| crystal | symmetry | system | functional | remark | result | experimental value |
|---|---|---|---|---|---|---|
| tetragonal ScAuIn5 | P4/mmm, No. 123 | -3% strain applied along the [001] axis | DFT-HSE06 | - | near-Fermi-level density of states (DOS, window half-width ≈ 0.2 eV) 0.344 states/eV per atom | - |
| rhombohedral Mg3Pt2Cd2 | R-3m, No. 166 | - | PET-OMat-S (machine-learned potential) | - | single-crystal elastic constant C44 18.23 GPa; VRH Poisson's ratio 0.414; longitudinal wave velocity of the polycrystalline aggregate 3.426 km s⁻¹; polycrystalline transverse sound velocity 1.315 km s⁻¹; Debye temperature (elastic) 164.7 K | - |
| triclinic C4N5S3 | P-1, No. 2 | - | rev-vdW-DF2 | - | near-Fermi-level density of states (DOS, window half-width ≈ 0.4 eV) 0.185 states/eV per atom | - |
| monoclinic Ti2WAl2 | C2/m, No. 12 | biaxially strained by -1.2% in the (001) plane | HSEsol | - | calculated band gap 0.0 eV | - |
| orthorhombic calcium disulphide | Pna2_1, No. 33 | - | HSE06+D3(BJ) | - | calculated band gap 3.2 eV | - |
| niobium gallium carbide MAX phase | P6_3/mmc, No. 194 | +1% strain applied along the [0001] axis | DFT-PBEsol | - | near-Fermi-level density of states (DOS, window half-width ≈ 0.2 eV) 0.424 states/eV per atom; strain energy 0.931 meV per atom; uniaxial stress σ (positive in tension) 2.034 GPa | - |
| cubic MgNi2Sb | Fm-3m, No. 225 | - | DFT-PBEsol | - | bulk modulus B_0 128 GPa | - |
| Bi2O2Se | I4/mmm | - | DFT-r2SCAN | - | cell length a 3.896 Å; cell length c 12.29 Å; ρ 9.416 g/cc; mean nearest-neighbour (NN) spacing 2.516 Å | a = 3.886, c = 12.207 Å (high-resolution X-ray diffraction) |
| triclinic C10H12P2O8S2 | P-1, No. 2 | - | DFT-r2SCAN | doubtful: it includes the strain energy of another functional's geometry | formation energy from the elements -0.4 eV per atom | - |
| face-centered cubic iridium | - | shear strain of +1.5% between the [110] and [001] directions | MEAM (force field) | - | strain energy 2.678 meV per atom; shear stress σ_s 4.042 GPa | - |
| rhombohedral Ta2NbB6 | R-3m, No. 166 | - | rMS-RPBEl | - | near-Fermi-level density of states (DOS, window half-width ≈ 0.2 eV) 0.328 states/eV per atom | - |
| monoclinic Pd8Sn3 | C2/m, No. 12 | +1.5% strain applied along the [100] axis | DFT-r2SCAN | - | strain energy 0.679 meV per atom; uniaxial stress σ (positive in tension) 1.037 GPa | - |
| hexagonal IrCo6Pt | P-6m2, No. 187 | - | DFT-PBEsol | - | formation energy from the elements 0.0 eV per atom | - |
| trigonal BiNi8CuSn2 | P3m1, No. 156 | - | DFT-PBEsol | - | near-Fermi-level density of states (DOS, window half-width ≈ 0.4 eV) 0.760 states/eV per atom | - |
| monoclinic C14H8S6 | P2_1/c, No. 14 | at 2 GPa | vdW-DF-cx | - | direction-averaged hole mass m_h (harmonic mean) 1.873 m_e | - |
| BaCa3O4 | Cmmm | - | DFT-PBEsol | - | formation energy from the elements -2.9 eV per atom | - |